Computed values

Task: estimate the r2SCAN result for K4ZnBiAs (R3m) (-1% biaxial strain parallel to (10-10)).
Answer: volume 40 Å³/atom

Q: What does r2SCAN give for cubic SrF2 (Fm-3m)?
A: The volume is 16 Å³/atom.
Measurements on it find a volume of 15.54 Å³/atom (diffraction).

Q: What does PBEsol+D3(BJ) give for carobbiite (potassium fluoride) (+2.4% biaxial strain parallel to (001))?
A: The volume is 19 Å³/atom.
When unstrained KF (Fm-3m) is measured, the volume is 19.11 Å³/atom (diffraction).

Q: What does PBEsol give for Ta2W3VC6 (Cm)?
A: The volume is 10 Å³/atom.

Q: What does MACE-MPA-0 (machine-learned potential) give for hexagonal tungstic oxide (P6/mmm) (-1% strain applied along the [11-20] axis)?
A: The volume is 16 Å³/atom.
Experimentally, unstrained WO3 (P6/mmm) has a volume of 14.99 Å³/atom (diffraction).

Task: estimate the r2SCAN+D3(BJ) result for γ-Cu3Sn (Fm-3m).
Answer: volume 14 Å³/atom
In experiments on Cu3Sn (Cmcm), the volume is 14.28 Å³/atom (293 K, diffraction).

Task: estimate the PET-OMAD-S (machine-learned potential) result for In2Ga2P3As (Pmm2) (+2% strain applied along the [100] axis).
Answer: volume 24 Å³/atom

Q: What does MACE-MPA-0 (machine-learned potential) give for Ge3Zr2HfO9 (P-3m1)?
A: The volume is 15 Å³/atom.

Q: What does PET-MAD-S 1.6 (machine-learned potential) give for Cs2NaCl3 (P-3m1)?
A: The volume is 34 Å³/atom.

Q: What does PET-OMat-S (machine-learned potential) give for BST50 (Fm-3m) (-1.6% strain applied along the [001] axis)?
A: The volume is 13 Å³/atom.

Q: What does SevenNet-0 (machine-learned potential) give for ordered Si0.5Ge0.25Sn0.25 (Cm) (+1% biaxial strain parallel to (001))?
A: The volume is 25 Å³/atom.

Q: What does PET-OMat-S+D3(BJ) (machine-learned potential) give for SnZnO2 (Pm) (at 8 GPa)?
A: The volume is 13 Å³/atom.